| Crystal | Symmetry | System | measured | Functional | Remark | Result |
|---|---|---|---|---|---|---|
| tetragonal perovskite PbVO₃ | - | - | highest zone-centre phonon = 876 cm⁻¹ (powder, unpolarized Raman) | r²SCAN | without LO-TO splitting | highest zone-center phonon 892 cm⁻¹ |
| RhBi2 | P21/c | - | - | r2SCAN+rVV10, from the Fermi surface | - | mean plasma frequency 2.04 eV |
| NaRh6Sb4 | P-6m2 | - | - | r2SCAN+rVV10, with independent particles | - | film's extinction coefficient k at 193 nm 1.56; film's refractive index n at 193 nm 1.64 |
| Ag₂Cu₂TiS₄ | I4̄2m | carriers: both | - | PBEsol, with HSE06's band energies | - | acoustic phonons' share of the electrons' resistance, to the nearest 5% 25 %; electrons' density-of-states mass on HSE06's bands 0.46 mₑ; hole mobility from full matrix elements, along the best axis 25 cm²/(V s); hole mobility in the basal plane, where the crystal is tetragonal, trigonal or hexagonal 17 cm²/(V s); hole mobility along c, where the crystal is tetragonal, trigonal or hexagonal 25 cm²/(V s); weighted hole mobility, the mobility times the density-of-states mass to the power 3/2 34 cm²/(V s) |
| ZnV₃O₇ | Pnma | - | - | r²SCAN | - | largest atomic moment 0.72 μB; magnetisation 0.26 T; lead of parallel spins over the best other order 1 meV per magnetic atom |
| Ba₂LaRh | P4/nmm | - | - | r2SCAN+rVV10 | the magnetic order is undecided | largest atomic moment 0.08 μB; magnetisation 0.00 T; size of the spin polarisation at Fermi level 35 % |
| alpha-LaB₃O₆ | - | - | - | r²SCAN | - | magnetic moment 0.0 μB per atom |
| Ba₂CaC₆O₆N₆ | R3̄ | - | - | HSE06+D3 | - | magnetic moment 0.0 μB per atom |
| Hf₄Se | I4̄2d | - | - | r²SCAN | - | formation energy -0.5 eV per atom |
| AgInTeSe | Cc | - | - | r2SCAN+rVV10 | - | formation energy -0.4 eV per atom |
| As₂Se₂S | C2/m | - | - | strained cells' levels (r2SCAN, without spin-orbit coupling) | - | electrons' deformation potential 4.3 eV |
| Ti₆MoCo₅ | Immm | - | - | r²SCAN | - | bulk modulus 160 GPa |
| tetragonal AgInS₂ | - | - | - | r²SCAN | - | lattice thermal conductivity along a at 300 K by the Boltzmann equation in r2SCAN 0.94 W/(m K); lattice thermal conductivity along b at 300 K by the Boltzmann equation in r2SCAN 0.94 W/(m K); lattice thermal conductivity along c at 300 K by the Boltzmann equation in r2SCAN 0.98 W/(m K); free path beyond which half of the heat is carried at 300 K by the Boltzmann equation in r2SCAN 18.3 nm; mean lattice thermal conductivity with one isotope of each element at 300 K by the Boltzmann equation in r2SCAN 0.96 W/(m K); share of the heat-carrying phonons' scattering that is by four-phonon collisions at 300 K by the Boltzmann equation in r2SCAN 38.1 % |
| Cd₂ZnSe₃ | Imm2 | (132)-oriented surface | - | r²SCAN | - | surface energy 0.4 J/m² |
| NaNbS2 | P63/mmc | carriers: electrons | - | PBEsol, with the gap widened to HSE06's | - | electronic permittivity with the gap widened to HSE06's 9.8; static permittivity with the gap widened to HSE06's 11.7 |
| VMnCoGa | F-43m | - | - | r2SCAN, with independent particles | - | film's extinction coefficient k at 365 nm 3.32; film's refractive index n at 365 nm 3.13 |
| Sm4N2S3 | C2/m | - | - | r²SCAN | - | formation energy -2.2 eV per atom |
| PbBi₂S₄ | Pnma | pair: Bi Pb | - | PET-MAD scaled to r2SCAN, in a cluster expansion on structures that the potential relaxed and DFT didn't | or higher | temperature of full disorder by a learned potential's cluster expansion, scaled to DFT 4000 K |
| Ti₂GeSi | P2₁/m | (012)-oriented surface | - | r²SCAN | - | surface energy 1.4 J/m² |
| Au₂Al₃ | P3̄m1 | - | - | r²SCAN | - | volume 18 Å³ per atom |
| ZnIn₂SnO₆ | R3 | - | - | r2SCANh, of the electrons alone, at long wavelengths | - | birefringence 0.050; refractive index 2.025 |
| CaNiRuB₂ | C2/c | - | - | r²SCAN | - | shear modulus 53 GPa; Young's modulus 142 GPa |
| Ni3InGa2 | P6/mmm | (20-21) surface, no spin | - | PBEsol | - | surface energy 1.6 J/m² |
| Ta₃Mo | Immm | - | - | Eliashberg theory (on r2SCAN's linear response, with PBEsol's spin-orbit correction) | - | Sommerfeld coefficient γ in r2SCAN, with any correction for spin-orbit coupling 12.43 mJ/(mol K²); superconducting temperature by anisotropic Eliashberg theory in r2SCAN, with any correction for spin-orbit coupling 1.7 K; electron-phonon coupling λ 0.53; superconducting temperature by isotropic Eliashberg theory 1.5 K; spread of the superconducting gap over the Fermi surface in r2SCAN, with any correction for spin-orbit coupling 48 %; London penetration depth without defects 41 nm |